Calculations on an Al5Pd4Mn(110) slab in P4/mmm, No. 123 (d_slab = 4.3 Å) with DFT-HSE06 yield a work function of 4.69 eV.
With DFT-HSE06, we obtain for an IrRu3(10-10) slab in P63/mmc, No. 194 (d_slab = 9.3 Å) (remark: doubtful: it includes the strain energy of another functional's geometry) a surface energy of 3.37 J/m2.
Calculations on Pd-site Ag in PdLaP in P63/mmc, No. 194 (substitution level 1/8) with r2SCAN+SOC yield a substitution energy of 1.57 eV.
Calculations on the (11-20) surface of Ca2SnTe3 in P-3m1 (13.4 Å film) with optB86b-vdW yield an ionization energy of 4.47 eV.
Calculations on In substituting for Si in CdSiAs2 in P-4m2 (1 in 8) with r2SCAN+D4 yield a substitution energy of -0.64 eV.
Calculations on a Rh4Sc4Y5(101) slab in I4/m, No. 87 (d_slab = 11.8 Å) with DFT-HSE06 yield a density of states within about 0.2 eV of the Fermi level of 0.560 states/eV per atom.
Calculations on BiAgCuO4 in P-1, No. 2 with DFT-HSE06 (remark: doubtful) yield a calculated band gap of 0.31 eV.
Calculations on the (110) surface of GeTe2 in I-42d (20.5 Å film) with DFT-PBEsol yield an electron affinity of 4.70 eV.
With MS-PBEl, we obtain for a neutral Pd vacancy in Mg2PdZn5 in I4/mmm (32-atom cell) a density of states within about 0.4 eV of the Fermi level of 0.310 states/eV per atom.
Calculations on CuNi2Ru in P4/mmm, No. 123 with DFT-PBEsol yield a density of states within about 0.2 eV of the Fermi level of 1.217 states/eV per atom and a mean Fermi velocity of 2.439 10⁵ m/s.
Calculations on BiAsSe3 in R3m, No. 160 with vdW-DF-C09 yield a lowest optical phonon at the zone centre (negative if imaginary) of 53.34 cm⁻¹.
With r2SCAN+D4, we obtain for La substituting for Ba in BaMgB2O5 in C2 (1 in 6) (remark: doubtful: it includes the strain energy of another functional's geometry) a substitution energy of 1.55 eV.
With DFT (LDA), we obtain for Hf2Si in I4/mcm a density of states within about 0.4 eV of the Fermi level of 0.477 states/eV per atom.
Calculations on Cu6SeS3Cl4 in R3, No. 146 with DFT-r2SCAN yield an energy of mixing from Cu3Se2Cl2 and Cu3S2Cl2 in the I213 structure of -0.442 meV/atom.
With DFT-PBEsol, we obtain for ordered CdS0.2Te0.3Se0.5 in Pm, No. 6 (remark: doubtful: the gap is so narrow that the bands may be inverted) a hole mass (harmonic mean over directions) of 0.120 m_e.
Calculations on an YGe2NbO6(010) slab in Amm2, No. 38 (d_slab = 9.3 Å) with HISS yield a calculated smallest direct gap of 4.465 eV.
Calculations on neutral interstitial Sn in ordered Ge0.5Si3Sn0.5C3 in Cm, No. 8 (relative to the pure elements, supercell of 28 atoms) with r2SCAN+SOC (remark: doubtful: it includes the strain energy of another functional's geometry) yield a formation energy of 9.87 eV.
Calculations on Ir substituting for Co (next to 10 Co and 2 Hf) in HfCo8 in I4/mmm (1 in 24) with PET-OMat-S (machine-learned potential) yield a substitution energy of -0.24 eV.
With MACE-MPA-0 (machine-learned potential), we obtain for a PtCaBa(001) slab in P4/nmm, No. 129 (d_slab = 16.1 Å) a surface energy of 0.28 J/m2.
With DFT-HSE06, we obtain for neutral interstitial Sn in Sn2AuSb in R3m, No. 160 (28-atom simulation cell) (remark: doubtful: the cell, or its vacuum, may be too small for this result) a density of states within about 0.4 eV of the Fermi level of 0.385 states/eV per atom.
Calculations on a neutral vacancy on the Ca sublattice in CaLiCl3 in R3c, No. 161 (relative to the pure elements, supercell of 40 atoms) with DFT-PBEsol yield a formation energy of 9.83 eV.
With optB86b-vdW, we obtain for Bi substituting for Mo in W2MoS4Se2 in P-6m2 (1 in 4) (remark: doubtful: it includes the strain energy of another functional's geometry) a substitution energy of 5.92 eV.
Calculations on a Cu2BaSi(100) slab in Pmmn, No. 59 (d_slab = 12.5 Å) with rev-vdW-DF2 yield a surface energy of 0.92 J/m2.
Calculations on Pb-site Ge (site 5 of 6) in Pb6S2Se3Te in Pm, No. 6 (substitution level 1/12) with GW (G₀W₀@r2SCAN) yield a calculated widest gap near the Fermi level of 0.881 eV and a calculated gap between filled and empty levels of 0.881 eV.
With optB88-vdW, we obtain for a sheet of TaSe2 in R-3m (3 layers) a work function of 4.98 eV. Measurements on TaSe2 (P63/mmc) find a work function of 5.5 eV (film, 4 layers, in-situ ultraviolet photoemission).
With r2SCAN+rVV10, we obtain for a neutral vacancy on the Zr sublattice in Zr6NO in R-3, No. 148 (relative to the pure elements, supercell of 32 atoms) a formation energy of 3.65 eV.
With DFT-r2SCAN, we obtain for a PtZr2Ge(010) slab in P21/m, No. 11 (d_slab = 5.9 Å) a mean distance to the nearest neighbour of 2.664 Å, a distance between the film's outermost nuclei of 4.209 Å and a shortest distance between two atoms of 2.647 Å.
Calculations on MgY2GeO6 in R-3 with DFT-PBEsol (remark: without LO-TO splitting) yield a highest zone-center phonon frequency of 710 cm-1.
Calculations on P substituting for Se (site 1 of 4) in CdZn5S2Se4 in P3m1 (1 in 12) with WC (remark: doubtful: it includes the strain energy of another functional's geometry) yield a substitution energy of 1.92 eV.
With MACE-MPA-0 (machine-learned potential), we obtain for Zn2Pd3O8 in C2/m, No. 12 a shear modulus (Hill average) of 37.35 GPa, a Young's modulus (Hill average) of 101.7 GPa, a Poisson's ratio (Hill average) of 0.362, a longitudinal speed of sound in a polycrystal of 5.239 km/s, a transverse speed of sound in a polycrystal of 2.440 km/s and an elastic Debye temperature of 359.6 K.
With DFT-HSE06, we obtain for Ni-site Cu (site 2 of 2) in Ni3GeS2Se2 in C2, No. 5 (substitution level 1/12) a density of states within about 0.4 eV of the Fermi level of 0.540 states/eV per atom.
Calculations on Sb-site In in PtZr6Sb2 in P31m, No. 157 (substitution level 1/12) with r2SCAN+SOC yield a substitution energy of 1.43 eV.